Benchmark for C8H6Br4 (P-1)

Volume: calculated: LDA 13.14 Å³/atom; rVV10 14.34 Å³/atom; r²SCAN+D3(BJ) 14.59 Å³/atom; SevenNet-0+D3(BJ) (machine-learned potential) 14.26 Å³/atom; r²SCAN+D4 14.75 Å³/atom; PET-OMAD-S+D3(BJ) (machine-learned potential) 13.65 Å³/atom; HSE06+D3 15.45 Å³/atom; r²SCAN+rVV10 14.33 Å³/atom | experiment: 14.70 Å³/atom (100 K, diffraction)